Computed values

* C16H22O8 [No. 2], at 2 GPa: PET-OMat-S+D3(BJ) (machine-learned potential) volume per atom 8.2 Å³ per atom; vs experimental value: C16H22O8 (P-1) at ambient pressure: volume 9.77 Å³/atom (293 K, diffraction)
* Ti3TaTl2C2 [No. 156], at 6 GPa: r²SCAN N(E) within ~0.2 eV of E_F 0.340 states/eV per atom
* CoCu [P4/nmm], at 10 GPa: r²SCAN volume per atom 10.7 Å³ per atom
* Au6PNbS8 [No. 115], on the lattice of Ag6PNbS8: HSE theoretical E_g^dir 1.298 eV
* TiCu6Al [No. 25]: HSE (remark: doubtful: it includes the strain energy of another functional's geometry) enthalpy of formation -0.07 eV atom⁻¹
* MgTiRh4Zn2 [P4/mmm], +3.6% shear strain between [100] and [001]: MGGAC N(E) within ~0.2 eV of E_F 0.351 states/eV per atom
* CsTlF2 [Amm2]: TASK (remark: doubtful) electron band mass 0.59 m_e
* InGaB2P4 [No. 1]: PET-OMat-S (machine-learned potential) volume per atom 17.0 Å³ per atom
* TiGaH6 [R-3m]: HSE polycrystalline shear modulus in the Voigt-Reuss-Hill approximation 69.83 GPa, isotropic Young's modulus in the Voigt–Reuss–Hill (VRH) scheme 173.6 GPa, Poisson's ratio (Hill) 0.243, longitudinal wave speed c_L in a polycrystal 7.154 km/s, polycrystalline transverse sound velocity 4.168 km/s, Debye temperature Θ_D from the average sound velocity 742.0 K
* PbSrPBr [No. 160], +1.5% uniaxial strain along [1-100], other dimensions held: r²SCAN theoretical band-gap energy 1.68 eV
* AuInS2 [No. 84], +1% biaxial strain in the (001) plane: GGA-PBEsol (remark: doubtful: it relaxed to a cell whose proportions differ from the given one's by over 8%) volume per atom 29.4 Å³ per atom
* LaScOS2 [No. 129], on the lattice of LaScOSe2: GGA-PBEsol theoretical band-gap energy 0.42 eV
* WMoRuCo5 [No. 38]: HSE theoretical band-gap energy 0.00 eV
* Co2Pd2SbAs [No. 99]: vdW-DF-cx (remark: doubtful: it includes the strain energy of another functional's geometry) enthalpy of formation -0.20 eV atom⁻¹
* Mg4SSe2Te [No. 5]: mBJ theoretical band-gap energy 3.54 eV
* BaZnSi [No. 194], -1.2% biaxial strain in the (10-10) plane: MVS theoretical band-gap energy 0.00 eV